{"formula": "Ag2CdSiSe2S2", "sg": "Pc", "xc": "DFT-HSE06", "largest normal-mode wavenumber at the simulation cell's Brillouin-zone center [1/cm]": 512.6, "mixing enthalpy with respect to Pmn21 Ag2CdSiS4 and Pmn21 Ag2CdSiSe4 [meV/atom]": 1.072}
{"formula": "Sc2TiZn3", "sg": "Cmmm, #65", "xc": "PBEsol+SOC", "magnetic moment per atom [Bohr magnetons per atom]": 0.13}
{"formula": "Pb2Sb2STe4", "sg": "R3m", "xc": "TASK", "calculated direct gap Eg,dir [eV]": 0.307}
{"formula": "NbCu3", "sg": "I4/mmm, #139", "xc": "DFT-r2SCAN", "bulk modulus B0 [GPa]": 176}
{"formula": "LaMn2AlGaSi", "sg": "P4mm, #99", "xc": "PBEsol+DMFT", "largest lasting magnetic moment of any d shell in the paramagnetic regime [Bohr magnetons]": 1.068, "maximum instantaneous local moment of a d shell [Bohr magnetons]": 2.152, "mass enhancement m*/m": 2.289}
{"formula": "Lu2Te3 (lutetium(III) telluride)", "sg": "P21/m, #11", "xc": "DFT-PBEsol", "mean atomic volume [Å³ per atom]": 31.9}
{"formula": "keutschite (AgCu2AsS4)", "xc": "PBEsol+U", "hole eff. mass (directional harmonic avg.) [m0]": 0.255}
{"formula": "LaAlF6", "sg": "Fm-3m, #225", "xc": "DFT-PBEsol", "mean atomic volume [Å³ per atom]": 17.6}
{"formula": "La3ZnIn2", "sg": "P4/mmm, #123", "xc": "WC", "lowest zone-centre optic mode frequency (negative when imaginary) [1/cm]": 59.64}
{"formula": "Na2MoO2Te2", "sg": "C2/c, #15", "xc": "HISS", "mean atomic volume [Å³ per atom]": 28.0}
{"formula": "ilmenite-type calcium stannate", "xc": "HSEsol+SOC", "mean atomic volume [Å³ per atom]": 13.0, "expt.": "volume = 13.29 Å³/atom (diffraction)"}
{"formula": "TiNbO4", "sg": "I-4m2, #119", "xc": "DFT-r2SCAN", "DOS within ~0.2 eV of EF [states/eV per atom]": 0.414, "spin polarization P close to the Fermi level [%]": 75.54, "highest spin moment of any atom [Bohr magnetons]": 0.436}
{"formula": "Hf2C", "sg": "P-3m1, #164", "xc": "DFT (LDA)", "DOS within ~0.2 eV of EF [states/eV per atom]": 0.691, "mean Fermi speed [10⁵ m/s]": 3.265}
{"formula": "Ca2HgCuP2", "sg": "P-6m2, #187", "xc": "DFT (LDA)", "mean atomic volume [Å³ per atom]": 19.5}
{"formula": "NbPt2S3Se3", "sg": "P3m1, #156", "xc": "vdW-DF", "mean atomic volume [Å³ per atom]": 22.7}
{"formula": "SnPb2O6", "sg": "C2/m, #12", "xc": "SevenNet-l3i5 (machine-learned potential)", "mean atomic volume [Å³ per atom]": 14.6}
{"formula": "CsYTe2", "sg": "R3m, #160", "xc": "DFT-PBEsol", "static relative permittivity": 13.2}
{"formula": "Zr4RuAlC2", "sg": "P-6m2, #187", "xc": "DFT (LDA)", "DOS within ~0.2 eV of EF [states/eV per atom]": 0.611}
{"formula": "CdAuSn", "sg": "F-43m, #216", "case": "on the lattice of AgAuSn", "xc": "DFT-r2SCAN", "calculated band gap [eV]": 0.00}
{"formula": "Hf3TaCN3", "sg": "Pm-3m, #221", "xc": "DFT-r2SCAN", "lowest zone-centre optic mode frequency (negative when imaginary) [1/cm]": 121.2}
{"formula": "Na4SrP2", "sg": "R-3m, #166", "xc": "DFT-r2SCAN", "electron effective mass m* [m0]": 0.16}
{"formula": "Ta2NbN3", "sg": "P-62c, #190", "xc": "DFT-PBEsol", "DOS within ~0.4 eV of EF [states/eV per atom]": 0.137, "isotropic shear modulus μ (Hill approximation) [GPa]": 191.8, "Young's modulus E in the Hill approximation [GPa]": 479.4, "largest normal-mode wavenumber at the simulation cell's Brillouin-zone center [1/cm]": 686.4, "mixing enthalpy with respect to P-62m TaN and P-62m NbN [meV/atom]": 0.095, "ν_VRH": 0.250}
{"formula": "NiCuAl", "sg": "Cmcm", "case": "+2.4% biaxial strain in the (010) plane, other dimensions held", "xc": "DFT-r2SCAN", "DOS within ~0.2 eV of EF [states/eV per atom]": 0.295, "strain energy [meV/atom]": 15.53, "direction-averaged in-plane stress σip (positive for tension) [GPa]": 8.331}
{"formula": "V2Pt3", "sg": "I4/mmm", "xc": "vdW-DF3-opt2", "mean atomic volume [Å³ per atom]": 14.3}
{"formula": "AlB3N4", "sg": "Pm, #6", "case": "-0.5% uniaxial strain along [001]", "xc": "DFT-HSE06", "calculated band gap [eV]": 4.27}
{"formula": "In6P3As2Sb", "sg": "P-4m2, #115", "xc": "TM", "E_form [eV atom⁻¹]": -0.12}
{"formula": "AlGa3P2Bi2", "sg": "C2, #5", "xc": "DFT-PBEsol", "E_form [eV atom⁻¹]": -0.14}
{"formula": "La2InCd", "sg": "P4/mmm, #123", "xc": "TM", "E_form [eV atom⁻¹]": -0.43}
{"formula": "LaSn2Sb", "sg": "P4/mmm, #123", "xc": "r2SCAN+SOC", "mean atomic volume [Å³ per atom]": 28.0}
{"formula": "TaRhPb", "sg": "F-43m", "xc": "DFT-PBEsol", "E_form [eV atom⁻¹]": -0.10}
{"formula": "Mg2ZnO3", "sg": "I4/mmm, #139", "case": "+1.6% uniaxial strain along [001]", "xc": "WC", "calculated band gap [eV]": 2.28}
{"formula": "RuPtAl2", "sg": "P4/mmm", "xc": "vdW-DF", "DOS within ~0.2 eV of EF [states/eV per atom]": 0.175, "mean Fermi speed [10⁵ m/s]": 7.406}